DFT results

alpha-BeO by r2SCAN+rVV10 => energy required to separate the solid into free neutral atoms 6.39 eV atom⁻¹ [lab value: cohesive energy 1183.1 kJ/mol (298 K, enthalpy of atomisation at 298.15 K)]
stibnite (Sb2S3) by r2SCAN+rVV10 => heat of formation -0.3 eV atom⁻¹ [lab value: formation enthalpy -129.7 kJ/mol (powder, 298 K, direct synthesis calorimetry)]
Mn3Sn [#194] by rev-vdW-DF2 (remark: in its own antiferromagnetic order) => total magnetic moment per atom 0.0 μB per atom
orthorhombic CuGeO3 by BLYP (remark: it relaxed far from the starting structure; of the electrons alone, at long wavelengths) => refractive index 2.07, birefringence Δn 1.05